{"formula": "Cu₂CdSnTe₃S", "sg": "Cm, monoclinic", "xc": "PET-OMat-S (machine-learned potential)", "mean atomic volume [Å³ per atom]": 28}
{"formula": "Sc3GaN4", "sg": "Pmmm", "case": "+2.4% biaxial strain in the (010) plane, other dimensions held", "xc": "PBEsol0", "computed electronic band gap [eV]": 2.2}
{"formula": "Ag₂HgSnS₄", "sg": "I-42m, tetragonal", "xc": "hybrid DFT (HSE06)", "hole conductivity effective mass (directional harmonic mean) [mₑ]": 0.344}
{"formula": "InScO3", "sg": "R3c", "xc": "DFT (r2SCAN)", "softest optical mode frequency at q = 0 (negative if unstable) [cm-1]": 145.3, "average κL at 300 K [W/(m·K)]": 12.99, "lattice thermal conductivity perpendicular to the c axis at 300 K [W/(m·K)]": 12.78, "lattice contribution to the c-axis thermal conductivity at 300 K [W/(m·K)]": 13.41, "isotropic average of the lattice thermal conductivity tensor at 300 K in the absence of isotopic disorder [W/(m·K)]": 13.00}
{"formula": "VAuGa", "sg": "P-62m, hexagonal", "xc": "MACE-MPA-0 (machine-learned potential)", "remark": "not the ground state; doubtful: it relaxed to a cell whose proportions differ from the given one's by over 8%", "bulk elastic modulus [GPa]": 116}
{"formula": "CaMg2P2O8", "sg": "R-3", "xc": "DFT (PBEsol)", "mean atomic volume [Å³ per atom]": 11}
{"formula": "quaternary Heusler CrFeCoGa", "sg": "F-43m", "xc": "DFT (PBEsol)", "remark": "doubtful", "Debye temperature (elastic) [K]": 483.2}
{"formula": "MgAl2Si2", "sg": "P-3m1", "xc": "DFT-LDA", "mean atomic volume [Å³ per atom]": 18}
{"formula": "La₂CuGeAl₆", "sg": "P4mm, tetragonal", "xc": "WC", "electronic DOS in a window of about ±0.2 eV centered on the Fermi energy [states/eV per atom]": 0.434}
{"formula": "cuprite (copper(I) oxide)", "case": "-1.5% biaxial strain in the (111) plane", "xc": "DFT (PBEsol)", "softest optical mode frequency at q = 0 (negative if unstable) [cm-1]": 56.09}
{"formula": "ZnHfPtPd", "sg": "F-43m, cubic", "xc": "hybrid DFT (HSE06)", "computed electronic band gap [eV]": 0.0}
{"formula": "Sc3HfN4", "sg": "Cmmm", "xc": "MS1", "ΔEf [eV/atom]": -2.0}
{"formula": "GaIn₃N₃As", "sg": "P3m1, trigonal", "xc": "HSE12s", "second-order elastic constant C44 [GPa]": 27.58, "isotropic Poisson ratio (VRH)": 0.340, "speed of sound (longitudinal, polycrystalline) [km s⁻¹]": 5.119, "vt (polycrystal) [km s⁻¹]": 2.519, "Debye temperature (elastic) [K]": 328.8}
{"formula": "Hf₃TiCN₃", "sg": "Pmmm, orthorhombic", "xc": "PBEsol+DMFT", "largest screened d-shell local moment in the paramagnetic phase [μ_B]": 0.172, "instantaneous d-shell moment (maximum over sites) [μ_B]": 1.448, "ratio of the quasiparticle effective mass to the band mass": 1.157}
{"formula": "CdI2-type SiS2", "sg": "P-3m1", "xc": "PET-OMat-S+D3(BJ) (machine-learned potential)", "mean atomic volume [Å³ per atom]": 18, "experimental value": "SiS2 (I-42d): volume = 21.34 Å³/atom (diffraction)"}
{"formula": "triclinic CaGe₂O₅", "case": "+1% biaxial strain in the (100) plane", "xc": "DFT (r2SCAN)", "E_strain [meV atom⁻¹]": 2.143, "mean in-plane stress σ∥ (positive = tensile) [GPa]": 2.987}
{"formula": "HfMnAu₄", "sg": "P4/mmm, tetragonal", "xc": "DFT (r2SCAN)", "ΔEf [eV/atom]": -0.4}
{"formula": "NbAu", "sg": "Cmme", "xc": "MACE-MPA-0 (machine-learned potential)", "G_VRH [GPa]": 24.63, "Young's modulus (Voigt–Reuss–Hill average) [GPa]": 70.19, "isotropic Poisson ratio (VRH)": 0.425, "speed of sound (longitudinal, polycrystalline) [km s⁻¹]": 3.758, "vt (polycrystal) [km s⁻¹]": 1.356, "Debye temperature (elastic) [K]": 175.1}
{"formula": "TiAgZnCd", "sg": "P4mm", "xc": "HISS", "mean atomic volume [Å³ per atom]": 17}
{"formula": "W₅Cu", "sg": "Cmmm, orthorhombic", "xc": "DFT (PBEsol)", "electronic DOS in a window of about ±0.4 eV centered on the Fermi energy [states/eV per atom]": 0.865, "Γ-point frequency of the computational cell's topmost phonon branch [cm-1]": 206.5}
{"formula": "Ti₂W₂CN", "sg": "Imm2, orthorhombic", "xc": "DFT (PBEsol)", "speed of sound (longitudinal, polycrystalline) [km s⁻¹]": 5.888, "vt (polycrystal) [km s⁻¹]": 3.058, "Debye temperature (elastic) [K]": 443.8}
{"formula": "RaCd2As2", "sg": "P-3m1", "xc": "HISS", "computed smallest valence-to-conduction band gap at the same k-point [eV]": 0.944, "hole conductivity effective mass (directional harmonic mean) [mₑ]": 0.144}
{"formula": "Al4CS4", "sg": "Cmc21", "xc": "r²SCAN+rVV10", "me* [mₑ]": 0.34}
{"formula": "SrCaAuGa", "sg": "R3m, rhombohedral", "xc": "DFT (r2SCAN)", "ΔEf [eV/atom]": -0.6}